DFT results

- ordered SnMo0.5W0.5O4 in No. 44, superlattice with a 1 + 1 repeat: DFT (r2SCAN) volume 11.9 Å³ per atom
- intermetallic CuRuAl2 in No. 123, superlattice with a 1 + 1 repeat: rSCAN volume 13.2 Å³ per atom
- ZrNi2Si2 (zirconium nickel silicide) in No. 139: SevenNet-l3i5 (machine-learned potential) volume 13.8 Å³ per atom [measured: volume = 13.61 Å³/atom (diffraction)]
- AsMgSbSn in No. 9: DFT-PBEsol volume 30.8 Å³ per atom